trigonal TiTaWCo9 (space group P3m1) by EAM (force field) => incompressibility 189 GPa
cubic barium bromide (BaBr2) (space group Fm-3m), keeping the BaCl2 lattice by DFT-PBE => incompressibility 47 GPa; vs experiment: unstrained BaBr2 (Pnma): bulk modulus = 38.6 GPa
rhombohedral RuCo3GeSi3 (space group R3) by PET-OMat-S (machine-learned potential) => incompressibility 196 GPa
rock-salt titanium mononitride by AM05 => incompressibility 303 GPa; vs experiment: bulk modulus = 277 GPa
fcc palladium by DFT-PBE => incompressibility 167 GPa; vs experiment: bulk modulus = 187 GPa (fcc, 298 K, annealed)
monoclinic ordered Sn0.5Ge0.4Si0.1 (space group Cm) by PET-OMat-S (machine-learned potential) => incompressibility 45 GPa
cubic ordered In0.75Ga0.25As (space group P-43m) by DFT-PBE => incompressibility 51 GPa
CsKCdSe2 (space group P-4m2), on the lattice of CsKMgSe2 by vdW-DF-C09 => incompressibility 31 GPa
trigonal Al3NP2 (space group P3m1) by DFT (LDA) => incompressibility 105 GPa
hexagonal Ni2Cu3Al3 (space group P-6m2) by MACE-MPA-0 (machine-learned potential) => incompressibility 130 GPa
hexagonal Ti3Ir3GeSi2 (space group P-6) by MACE-MPA-0 (machine-learned potential) => incompressibility 208 GPa
trigonal ZrSiC2 (space group P3m1) by PET-OMat-S (machine-learned potential) => incompressibility 155 GPa
cubic lithium bismuthide by DFT-PBE => incompressibility 29 GPa
rhombohedral BiSbSe2Te (space group R3m) by PBE+D3(BJ) => incompressibility 40 GPa; vs experiment: BiSbSe2Te (alloy, R-3m): bulk modulus = 46.5 GPa (high-pressure X-ray diffraction)
cubic neodymium manganite (NdMnO3) (space group Pm-3m) by MACE-MPA-0 (machine-learned potential) (remark: not the ground state) => incompressibility 183 GPa
Ti2NbVN4 (space group C2/m) by MACE-MPA-0 (machine-learned potential) => incompressibility 239 GPa